Simulation summary

HSE gives 2H-silicon carbide(10-10) [P6_3mc] (13.3 Å thick hydrogen-passivated film) an electron affinity of 2.0 eV. GGA-PBEsol gives rutile-type tungsten dioxide(0 0 1) (4.0 Å thick film) a calculated band gap of 0.0 eV. GGA-PBEsol gives the neutral point defect V_Ba in BaHSiTl [P3m1] (calculated in a cell of 36 atoms) a mean outward shift of the defect site's first shell of neighbours of 0.026 Å and a largest shift of a host atom of 0.210 Å. GGA-PBEsol predicts that Ag2Cu3Ni(1 0 0) [C2/m] (4.0 Å thick film) has a mean distance to the nearest neighbour of 2.516 Å, a distance between the film's outermost nuclei of 2.908 Å and a shortest distance between two atoms of 2.485 Å. PBE+D3(BJ) gives an ultrathin sheet of 1T-tantalum diselenide (number of layers: 4) a cleavage energy of 0.6 J/m². In the lab, In (I4/mmm) shows a mean surface energy of 0.6 J/m². GGA-PBE predicts that the (0 0 1) face of In (indium) [Fm-3m] (21.6 Å thick film) has a surface energy of 0.3 J/m². r²SCAN gives C5MoTa3W [Imm2] an energy of formation of -0.4 eV per atom. GGA-PBEsol predicts that Hf3SnGe2Si2O16 [P1] (remark: doubtful) has a hole mass (harmonic mean over directions) of 3.073 m_e. PBEsol+D3(BJ) gives AgCuS2(0 1 0) [P2_1/c] (4.7 Å thick film) a work function of 6.0 eV. AM05 predicts that GeS2Sc2SeTe [Imm2] has a calculated band gap of 0.3 eV. DFT-LDA predicts that the point defect Sb_Se (next to 3 Pt) in HfPtSe4 [P-3m1] (doped with 25% antimony) has a density of states within about 0.4 eV of the Fermi level of 0.443 states/eV per atom. PBE+D3(BJ) gives an ultrathin sheet of Mo2SSe3 [C2/m] (number of layers: 2) an ionization potential of 4.8 eV. DFT-LDA predicts that the point defect Sn_In (next to 3 As and 1 P) in AsIn2P [P3m1] (1 of 18 replaced) has a calculated gap between filled and empty levels of 0.000 eV. PET-OMAD-S (machine-learned potential) predicts that the (100) surface of Mo3B2 [P4/mbm] (9.0 Å film) has a surface energy of 3.3 J/m². HSE03 gives an ultrathin sheet of GaInSSe [R3m] (number of layers: 4) a calculated band gap of 1.4 eV. Measurements on bulk GaN (wurtzite, P63mc) find a band gap of 3.4 eV (optical). HSE06@PBE predicts that the (10-10) surface of wurtzite GaN [P63mc] (11.0 Å film) has a calculated band gap of 2.8 eV. PW91 gives ZnSiCl6 [R-3] a calculated band gap of 2.2 eV. r²SCAN predicts that Zr2GeSi3O12 [P2] has an energy of formation of -3.0 eV per atom. GGA-PBE predicts that GePtSi3Ta2W [Pm] has a volume of 16 Å³ per atom. DFT-LDA predicts that Ge2O6Ti [C2] (remark: doubtful) has a hole mass (harmonic mean over directions) of 3.684 m_e. GGA-PBE predicts that CrMoN2(10-10) [P6_3/mmc] (7.2 Å thick film) (remark: doubtful) has a mean distance to the nearest neighbour of 2.027 Å, a distance between the film's outermost nuclei of 6.233 Å and a shortest distance between two atoms of 1.953 Å. GGA-PBE gives a vanadium-for-hafnium substitution (site 1 of 2) in C5Hf2Si3 [Cm] (1 of 6 replaced) (remark: doubtful: it relaxed to a cell whose proportions differ from the given one's by over 8%) a substitution energy of 0.5 eV. GGA-PBE gives C2CrTa(11-20) [P-6m2] (7.2 Å thick film) (remark: doubtful) a density of states within about 0.2 eV of the Fermi level of 0.977 states/eV per atom. GGA-PBEsol gives mitrofanovite Pt3Te4(10-11) (6.9 Å thick film) a density of states within about 0.2 eV of the Fermi level of 0.412 states/eV per atom. PBE+D3 gives a neutral Se vacancy in a sheet of GaSe (under +2% of biaxial strain in its plane, 36-atom cell) an electron affinity of 4.7 eV. GGA-PBE predicts that BaO6SrTiV [Pmmm] has a volume of 12 Å³ per atom. r²SCAN gives Cs2SnF6 (cesium hexafluorostannate) [P-3m1] (remark: doubtful: it includes the strain energy of another functional's geometry) an energy of formation of -3.0 eV per atom. GGA-PBEsol gives an ultrathin sheet of Ge2Sb4Se3Te5 a lattice constant a of 4.100 Å, a lattice constant b of 7.098 Å and a height between the outermost atoms of 10.82 Å. GGA-PBE gives AgCl2Li(11-20) [R-3m] (7.4 Å thick film) an ionization potential of 5.8 eV. optB88-vdW gives the point defect Sb_Ge in GeO8Si2Sn [C2] (1 of 4 replaced) a calculated widest gap near the Fermi level of 1.771 eV and a calculated gap between filled and empty levels of 0.543 eV. GGA-PBEsol gives the (010) surface of RhWO2S2 [Cmmm] (12.0 Å film) a work function of 5.6 eV. r²SCAN gives Cs2Pd2PtSe4 [Fmmm] an energy of formation of -0.9 eV per atom.